DFT results

NiPtBi3 in P21/m by r²SCAN+rVV10 => mean density of states in a window of roughly ±0.2 eV centred on EF 0.487 states/eV per atom
NaMgSbI6 in P312, #149 by DFT-PBEsol => bulk modulus K 15 GPa
Pd2Si (palladium silicide) in P-62m, #189, +1% biaxial strain parallel to (10-10) by DFT-PBEsol => volume 14 Å3/atom [expt.: unstrained Pd2Si (P-62m): volume = 13.94 Å³/atom (diffraction)]
C32H34N2O2Te2 in P-1, #2 by r²SCAN+D3(BJ) (remark: doubtful) => mh* (harmonic average over directions) 2.845 mₑ